formula & symmetry & system & observed & theory & remark & top zone-centre optical mode [cm⁻¹] \\
\hline
WMo2VS8 & Pmm2, no. 25 & - & - & GFN1-xTB (tight binding) & doubtful: it relaxed to a cell whose proportions differ from the given one's by over 8%; without LO-TO splitting & 412 \\
CaMg2Bi2 & P-3m1, no. 164 & uniaxial strain ∥ [11-20]: -4.5%, transverse dimensions constant & - & SevenNet-0 (machine-learned potential) & without LO-TO splitting & 201 \\
Mg2PdZn & P4/mmm & - & - & PBEsol & without LO-TO splitting & 297 \\
Zn2HfSnO6 & R3, no. 146 & pressurized to 4 GPa & - & PBEsol & without LO-TO splitting & 739 \\
KLaSn2O6 & Amm2, no. 38 & - & - & SevenNet-0+D3(BJ) (machine-learned potential) & without LO-TO splitting & 741 \\
CuPO2 & P4mm & - & - & SevenNet-l3i5 (machine-learned potential) & without LO-TO splitting & 500 \\
CuGaS2 & P4/mmm, no. 123 & uniaxial strain ∥ [001]: +3%, transverse dimensions constant & unstrained CuGaS2 (chalcopyrite, I-42d): highest zone-centre phonon 372 cm⁻¹ (Raman spectroscopy) & PBEsol & without LO-TO splitting & 277 \\
BNbC2 & P6_3mc, no. 186 & - & - & PBEsol & without LO-TO splitting & 846 \\
Co2NiAg & Pmm2, no. 25 & - & - & EAM (force field) & without LO-TO splitting & 267 \\
CdZnCl4 & - & sheet, +1.2% biaxial strain in its plane & - & PBE & without LO-TO splitting & 240 \\
KAsO2 & R-3m, no. 166 & - & - & r2SCAN & without LO-TO splitting & 446 \\
PbSe & - & sheet, -0.5% uniaxial strain in its plane, at right angles to a shortest lattice vector & - & PET-OMat-S (machine-learned potential) & without LO-TO splitting & 164 \\
VFeNi6 & Fm-3m, no. 225 & - & - & PET-OMat-S (machine-learned potential) & without LO-TO splitting & 290 \\
ThBi & Pm-3m, no. 221 & - & - & r2SCAN & without LO-TO splitting & 96 \\
Li2GeTeO6 & R3, no. 146 & same cell size and shape as Li2ZrTeO6 & - & PBE & without LO-TO splitting & 618 \\
2H-SiC & - & - & SiC (3-layer polytype, F-43m): highest zone-centre phonon 795 cm⁻¹ (Raman) & PBEsol & without LO-TO splitting & 826 \\
NaSrGa6 & P4/mmm & - & - & MACE-MPA-0 (machine-learned potential) & without LO-TO splitting & 220 \\
B2 CoAl & Pm-3m, no. 221 & - & - & PBE & without LO-TO splitting & 327 \\
TiO2 & P4_2/mnm, no. 136 & same cell size and shape as SnO2 & unstrained TiO2 (rutile, P42/mnm): highest zone-centre phonon 826 cm⁻¹ (Raman) & PET-OMat-S (machine-learned potential) & without LO-TO splitting & 602 \\
TiSiC2 & P6_3mc, no. 186 & same cell size and shape as HfSiC2 & - & PBE & without LO-TO splitting & 671 \\
Ge2Sn2S3Te & Pmmm, no. 47 & - & - & PET-OMat-S (machine-learned potential) & without LO-TO splitting & 217 \\
PtGaAl & R-3m, no. 166 & - & - & PET-OMat-S (machine-learned potential) & without LO-TO splitting & 272 \\
CaCdF4 & P4/mmm, no. 123 & -0.8% (100) biaxial strain & - & PBE & doubtful; without LO-TO splitting & 383 \\
MoSi2-type Hf2Cu & I4/mmm & - & - & SevenNet-l3i5 (machine-learned potential) & without LO-TO splitting & 154 \\